Computed values

| Crystal | Symmetry | System | Theory | Result | expt. |
|---|---|---|---|---|---|
| Sr3AsN | Pm-3m | - | r2SCAN+rVV10 | density 4.49 g/cm³; energy above competing phases 27 meV/atom; cohesive energy 3.85 eV/atom | - |
| Cd-doped InP (1×10¹⁶ cm⁻³) under +0.6% strain | - | - | VASP (r2SCAN) | binding energy 42.1 meV; rms radius 2.42 nm; freeze-out temperature 107 K | - |
| monoclinic intermetallic AcPtSn(10-1) surface | #14 | - | r2SCAN+rVV10 | work function 3.4 eV | - |
| cubic intermetallic LaPd2Tl(110) surface | #225 | - | DFT-r2SCAN | surface energy 0.7 J/m² | - |
| rhombohedral BLiO3Tl2 | #146 | - | r2SCAN+rVV10 | volume 17 Å³ per atom | - |
| rhombohedral CsNbO3 (cesium niobium oxide) | #148 | - | r2SCAN+rVV10 | volume 17 Å³ per atom | CsNbO3 (P21/c): volume 18.67 Å³/atom (diffraction) |
| aluminum-doped 4H-SiC with a doping concentration of 10^18.4 cm⁻³, grown at 1650 °C and anion share 1 | - | - | Our DFT code (r2SCAN) | log10 of the holes per cm³ 17.75; supersaturation -1.22 eV | - |
| monoclinic Na3AlTe3 (sodium aluminum telluride) | #15 | gap: HSE06 | the Bethe-Salpeter equation (on r2SCAN's bands) | binding energy of the lowest singlet exciton by the Bethe-Salpeter equation 0.527 eV; separation of the lowest singlet from the first that isn't dark 159 meV; height of the lowest singlet exciton above the lowest triplet 135.3 meV | - |